First-principles data

In the lab, Cu3BiS3 (P212121) shows a highest zone-centre phonon of 331 cm⁻¹ (film, Raman). We ran BLYP on wittichenite (Cu3BiS3) (remark: without LO-TO splitting) and found that its maximum zone-center phonon frequency (no LO-TO splitting) is 303 cm⁻¹.